First-principles data

DFT-PBEsol run on ordered Al0.5In0.5N in R3m, rhombohedral, (0001)-plane biaxial strain: +1% finished: energy relative to the unstrained cell = 2.625 meV/atom, mean in-plane stress, positive in tension = 3.261 GPa
B3LYP run on ZrSiO4 in F-43m, cubic finished: computed band gap = 6.6 eV; vs measured: ZrSiO4 (body-centred tetragonal, I41/amd): band gap = 6.5 eV (approximate)
vdW-DF-cx run on CaAl2 in P6/mmm, hexagonal, initial space group P6/mmm (remark: without LO-TO splitting) finished: highest zone-center phonon = 352 cm⁻¹
optB88-vdW run on BiPbAsI2 in P-6m2 finished: volume = 47 Å³ per atom
DFT-PBE run on TiO2 in Fd-3m, cubic (remark: doubtful: it includes the strain energy of another functional's geometry) finished: energy relative to the P6222 structure = -10.94 meV/atom
MACE-MPA-0 (machine-learned potential) run on diamond cubic Si finished: Vickers hardness (empirical estimate) = 7.426 GPa, longitudinal speed of sound in a polycrystal = 8.158 km/s, transverse speed of sound in a polycrystal = 4.641 km/s, elastic Debye temperature = 561.9 K; vs measured: Knoop hardness = 1100 kgf/mm² (298 K), longitudinal speed of sound = 8.43 km/s (approximate), transverse speed of sound = 5.84 km/s (approximate, anisotropic), Debye temperature = 640 K (bulk value)
HSE06@PBE run on CdSnO2 in P4mm, tetragonal finished: computed smallest direct gap = 1.426 eV
revPBE run on Li2MgPb in Fm-3m, cubic finished: density of states within about 0.2 eV of the Fermi level = 0.287 states/eV per atom, mean Fermi velocity = 8.399 10⁵ m/s
DFT-PBEsol run on beta-tin-type InSb, (001)-plane biaxial strain: +0.5% finished: density of states within about 0.2 eV of the Fermi level = 0.408 states/eV per atom, mean Fermi velocity = 12.11 10⁵ m/s, energy relative to the unstrained cell = 0.509 meV/atom, mean in-plane stress, positive in tension = 0.535 GPa
DFT (LDA) run on WPF in P-6m2 finished: volume = 14 Å³ per atom
PW91 run on cubic BaTiO3 in Pm-3m, +1.8% shear strain between [110] and [001] finished: hole mass (harmonic mean over directions) = 1.143 m_e, energy relative to the unstrained cell = 1.679 meV/atom, shear stress = 2.285 GPa
r2SCAN0 run on ordered In0.5Al0.5GaO3 in Cm, monoclinic finished: computed band gap = 4.8 eV
DFT-PBEsol run on LiPdAl2 in Fm-3m, cubic, at 5 GPa finished: elastic constant C44 = 112.8 GPa, Poisson's ratio (Hill average) = 0.285, longitudinal speed of sound in a polycrystal = 6.585 km/s, transverse speed of sound in a polycrystal = 3.610 km/s, elastic Debye temperature = 504.9 K
WC run on FeCoB2 in Pmc2_1, orthorhombic (remark: doubtful: it includes the strain energy of another functional's geometry) finished: formation energy = -0.4 eV per atom
DFT (r2SCAN) run on PdNiGe2 in Pmn2_1, orthorhombic, (001)-plane biaxial strain: +1.2% finished: density of states within about 0.2 eV of the Fermi level = 0.274 states/eV per atom
revPBE run on HfTiO4 in I-4m2, -0.8% biaxial strain in the (001) plane finished: volume = 13 Å³ per atom
DFT (LDA) run on GeSc2Te4 in Cmme finished: formation energy = -0.8 eV per atom
PBE+D3(BJ) run on AlBNAs in P-6m2, +1% uniaxial strain along [11-20] finished: lattice constant c = 6.477 Å, density = 3.513 g/cm³, mean distance to the nearest neighbour = 1.882 Å, shortest distance from B to its first shell of neighbours = 1.883 Å, longest distance from B to its first shell of neighbours = 1.889 Å, mean transverse strain = -0.222 %
HSEsol run on HfSnPtSe6 in P3m1, trigonal, [1-100] axis strained uniaxially by -1% (remark: doubtful: the step to a band edge, which was taken from another method's bands, may not hold here) finished: computed band gap = 0.2 eV
DFT (r2SCAN) run on 19H-SiC in P3m1, +1.5% biaxial strain in the (0001) plane finished: volume = 11 Å³ per atom; vs measured: unstrained SiC (P3m1): volume = 10.34 Å³/atom (diffraction)
HSE06@PBE run on CaNbAsO6 in P312, trigonal finished: computed band gap = 4.1 eV
DFT (r2SCAN) run on Ca2MnVO5 in Ima2 finished: computed gap between filled and empty bands at the mesh's k-points, which can be wider than the band gap (0 if under 0.1 eV) = 0.00 eV
DFT-PBE run on GaBi in Pm-3m, cubic finished: formation energy = 0.1 eV per atom
DFT-PBE run on CdSnF6 in R-3, rhombohedral, (0001)-plane biaxial strain: +1.5% finished: lattice constant c = 14.61 Å, density = 4.141 g/cm³, mean distance to the nearest neighbour = 2.032 Å, shortest distance from Cd to its first shell of neighbours = 2.256 Å, longest distance from Cd to its first shell of neighbours = 2.256 Å, strain normal to the (0001) plane = -0.960 %; vs measured: unstrained CdSnF6 (R-3): a = 5.37, c = 14.47 Å (diffraction)